optB86b-vdW run on Ca(OH)₂ (P-3m1, No. 164) finished: average volume per atom = 10.7 Å³ per atom [experiment: volume 10.96 Å³/atom (298 K, diffraction)]
r²SCAN run on FeCo3Ge (P213) finished: average volume per atom = 11.8 Å³ per atom
r2SCAN+D4 run on ZnAlF₅·2H₂O (Imma, No. 74) finished: average volume per atom = 9.2 Å³ per atom
r2SCAN+rVV10 run on PrNd₆Se₈ (Fm-3m, No. 225) finished: average volume per atom = 27.9 Å³ per atom